DFT results

With PBEsol, we obtain for L12 PtNi3 in Pm-3m a net magnetic moment of 0.6 μB/atom. As measured, it has a saturation moment per atom of 0.415 μB (Cu3Au type, 0 K, ordered state).
With PBEsol, we obtain for Fe5Co3 in C2/m, No. 12 (-2.4% biaxial strain parallel to (001)) a net magnetic moment of 2.2 μB/atom.
With PBE, we obtain for Hf2MoTiO8 in P-4m2, No. 115 a net magnetic moment of 0.2 μB/atom.
With LDA, we obtain for hexagonal MnNiGe in P6_3/mmc, No. 194 (-1% biaxial strain parallel to (0001)) a net magnetic moment of 0.9 μB/atom.
Calculations on Co2RuO4 in Imma (+2% uniaxial strain along [010]) with r2SCAN yield a net magnetic moment of 0.4 μB/atom.
Calculations on FeNbS4 in P-6m2, No. 187 (opposite spins on successive (0001) layers) with PBE+D3(BJ) yield a net magnetic moment of 0.0 μB/atom.
With PBEsol, we obtain for Mn4Ir3RhSi4 in Pm, No. 6 a net magnetic moment of 1.2 μB/atom.
With rSCAN, we obtain for Mn3Ag2Cu5 in P4/mmm, No. 123 (in the Mn3Ag2Zn5 lattice) a net magnetic moment of 1.2 μB/atom.
With TPSS, we obtain for D03 Fe3Ga (opposite spins on successive (110) layers) a net magnetic moment of 0.0 μB/atom.
With LDA, we obtain for CrTi4NbN6 in P-3m1 a net magnetic moment of 0.2 μB/atom.
With PBE, we obtain for Sr2ZrRuO6 in Pmna a net magnetic moment of 0.2 μB/atom.
Calculations on FeCoPdNi in Pmmm (-1% uniaxial strain along [100]) with PBEsol yield a net magnetic moment of 1.4 μB/atom. Measurements on unstrained Fe0.25Co0.25Ni0.25Pd0.25 (alloy, Fm-3m) find a saturation moment per atom of 1.478 μB (magnetization isotherm at 50 K).
With AM05, we obtain for Ru4GeSi in P-6m2, No. 187 a net magnetic moment of 0.2 μB/atom.
With r2SCAN, we obtain for WReS3Se in P3m1, No. 156 a net magnetic moment of 0.1 μB/atom.
With PBE, we obtain for TiV3O8 in Imm2, No. 44 a net magnetic moment of 0.2 μB/atom.
Calculations on Mn2FePt3 in Pmmm, No. 47 with PBE (remark: not the ground state) yield a net magnetic moment of 1.9 μB/atom.
Calculations on Ag2GaVTe4 in I-4, No. 82 (+3% [001] uniaxial strain) with PBE0 yield a net magnetic moment of 0.2 μB/atom.
Calculations on MgMnSe2 in I41/amd with r2SCAN+rVV10 yield a net magnetic moment of 0.0 μB/atom.
Calculations on Mn6InSb in P-6m2 (spins alternating (0001) planes) with PBE yield a net magnetic moment of 0.0 μB/atom.
Calculations on Fe4CoNi in Pm, No. 6 (under +2.25% shear between [100] and [010]) with vdW-DF-C09 yield a net magnetic moment of 2.1 μB/atom.
With PBE+U, we obtain for Co2SnWO7 in Cm, No. 8 a net magnetic moment of 0.5 μB/atom.
With PBE, we obtain for CaRuO2S in P4/mmm, No. 123 (in the SrRuO2S lattice) (remark: doubtful) a net magnetic moment of 0.1 μB/atom.
Calculations on monoclinic Gd2O3 in C2/m, No. 12 (-3.6% (001) biaxial strain, out-of-plane dimension fixed) with r2SCAN yield a net magnetic moment of 2.8 μB/atom.
Calculations on CaCrCl5 in C2/c with PBEsol yield a net magnetic moment of 0.4 μB/atom.